{"formula": "tetragonal HfSnO4", "sg": "#119", "xc": "DD-PBE0", "calculated min. direct gap [eV]": 6.086}
{"formula": "rock-salt InP", "sg": "#225", "xc": "GAM", "mean atomic volume [Å3/atom]": 21.7, "expt.": "InP (F-43m): volume = 25.41 Å³/atom (diffraction)"}
{"formula": "trigonal SnBi4S7", "sg": "#164", "case": "uniaxial strain ∥ [11-20]: -1.2%", "xc": "rVV10", "lowest Γ-point phonon frequency excluding acoustic modes (imaginary reported as negative) [cm⁻¹]": 17.81}
{"formula": "rhombohedral Al4C3", "case": "uniaxial [11-20] strain of +3%, laterally clamped", "xc": "GW (G0W0 from HSE06)", "calculated bandgap energy [eV]": 1.95, "expt.": "unstrained Al4C3 (R-3m): band gap = 2.3 eV (single crystal, optical absorption)"}